Computed values

Within DFT (PBEsol), Mn2OTe (space group #166) is found to have a volume of 15 Å³/atom.
Within DFT (PBEsol), fluorite-type SiO2 (space group Fm-3m) is found to have a volume of 8 Å³/atom. In experiments on SiO2 (P3121), the volume is 12.58 Å³/atom (diffraction).
NaSi (space group #225) was studied in DFT (PBE), where its volume equals 25 Å³/atom. As measured, NaSi (C2/c) has a volume of 24.23 Å³/atom (293 K, diffraction).
As (space group #221) was studied in DFT (PBE), where its volume equals 20 Å³/atom. Measurements on As (R-3m) find a volume of 21.53 Å³/atom (diffraction).
Within DFT (PBE), ordered In0.4Ga0.6As (space group #160) is found to have a volume of 26 Å³/atom.
TiGeSiO6 (space group P2) was studied in r2SCAN meta-GGA, where its volume equals 17 Å³/atom.
ordered K0.5Li0.5Te (space group #194) (at 0.5 GPa) was studied in PET-OMAD-S (machine-learned potential), where its volume equals 33 Å³/atom.
Within DFT (PBEsol), B3PSb2 (space group #156) is found to have a volume of 16 Å³/atom.
Sc3TiN4 (space group #221) was studied in DFT (PBEsol), where its volume equals 11 Å³/atom.
Sc4Te (space group P-421c) was studied in DFT (PBEsol), where its volume equals 24 Å³/atom.
BaSr2Ti3O9 (space group #164) (+0.5% biaxial strain in the (0001) plane) was studied in SevenNet-0 (machine-learned potential), where its volume equals 13 Å³/atom.
Within PET-MAD-S 1.6+D3(BJ) (machine-learned potential), Zr4CAs4 (space group #139) (at 2 GPa) is found to have a volume of 25 Å³/atom.